At the LDA level, ordered W₀.₅Mo₀.₅S₀.₅Se₁.₅ (Pmc2₁, no. 26) (remark: doubtful) shows an electron effective mass of 0.91 electron masses. At the GGA-PBEsol level, HfPtZn (Cmcm) shows a lowest optical phonon at the zone centre (negative if imaginary) of 69.10 cm⁻¹. At the LAK level, α-TeO₂ shows a calculated widest gap near the Fermi level of 3.619 eV and a calculated gap between filled and empty levels of 3.619 eV. In experiments on it, the band gap is 3.69 eV (powder, 295 K, diffuse reflectance). According to N12, A15 Mo₃Ge (Pm3̄n, no. 223) has a density of states within about 0.4 eV of the Fermi level of 0.518 states/eV per atom. At the BLYP level, Au₂Cu (Pnma, no. 62) shows a density of states within about 0.4 eV of the Fermi level of 0.300 states/eV per atom. At the SG4 level, a neutral Ag-on-Ca antisite (Ag_Ca) in CaLa₄Ag₅ (P4/mmm, no. 123) (vs. pure elements, 40 atoms/cell) (remark: doubtful: it includes the strain energy of another functional's geometry) shows a formation energy of 1.2 eV. At the PET-MAD-S 1.6 (machine-learned potential) level, the (110) surface of Sc₂RhZn (Fm3̄m, no. 225) (film 11.5 angstroms in thickness) shows a surface energy of 1.4 J/m². At the r²SCAN level, SrPt₂As₂ (P2₁/c, no. 14) shows a calculated band gap of 0.0 eV. When SrPt2As2 (incommensurate orthorhombic variant of CaBe2Ge2 type) is measured, the band gap is 0 eV (a metal, no gap).